With SevenNet-l3i5 (machine-learned potential), we obtain for CeIrKO4 (I4mm) (remark: without LO-TO splitting) a top zone-centre optical mode of 590 cm-1.

With PBE+D3(BJ), we obtain for chalcopyrite CdSiAs2 (I-42d) (+4.5% biaxial strain in the (001) plane, other dimensions held) (remark: without LO-TO splitting) a top zone-centre optical mode of 348 cm-1.

Calculations on MoS4W (P-6m2) (-1% uniaxial strain along [11-20]) with GFN1-xTB (tight binding) (remark: doubtful: it relaxed to a cell whose proportions differ from the given one's by over 8%; without LO-TO splitting) yield a top zone-centre optical mode of 447 cm-1.

Calculations on B2 NiAl (Pm-3m) (-1% biaxial strain in the (001) plane) with PBE (remark: without LO-TO splitting) yield a top zone-centre optical mode of 294 cm-1.

Calculations on Ba2PbSnF8 (P4mm) with SevenNet-l3i5+D3(BJ) (machine-learned potential) (remark: without LO-TO splitting) yield a top zone-centre optical mode of 433 cm-1.

With GFN1-xTB (tight binding), we obtain for graphite (C) (P63/mmc) (-2.4% biaxial strain in the (0001) plane, other dimensions held) (remark: without LO-TO splitting) a top zone-centre optical mode of 1663 cm-1. When unstrained C (P63/mmc) is measured, the highest zone-centre phonon is 1338 cm⁻¹ (polycrystal, UV Raman).

With PET-OMat-S (machine-learned potential), we obtain for CdPbTe2 (P3m1) (remark: without LO-TO splitting) a top zone-centre optical mode of 127 cm-1.

Calculations on 3R-CuO2Rh (+1.5% shear strain between [0001] and [1-100]) with PBEsol (remark: without LO-TO splitting) yield a top zone-centre optical mode of 688 cm-1.

With GFN1-xTB (tight binding), we obtain for MoSSe (P63mc) (-0.8% uniaxial strain along [1-100]) (remark: doubtful: it relaxed to a cell whose proportions differ from the given one's by over 8%; without LO-TO splitting) a top zone-centre optical mode of 366 cm-1. In experiments on MoSSe (Janus 2H-type monolayer, P3m1), the highest zone-centre phonon is 441 cm⁻¹ (monolayer, 298 K, Raman).

Calculations on Ga2PAs (R3m) (on the lattice of In2PAs) with PET-OMat-S (machine-learned potential) (remark: without LO-TO splitting) yield a top zone-centre optical mode of 271 cm-1.

With PET-MAD-S 1.6 (machine-learned potential), we obtain for CGe7 (P3m1) (remark: without LO-TO splitting) a top zone-centre optical mode of 622 cm-1.

With rigid-ion Morse (force field), we obtain for Mg2SnGeO6 (R3) (remark: without LO-TO splitting) a top zone-centre optical mode of 805 cm-1.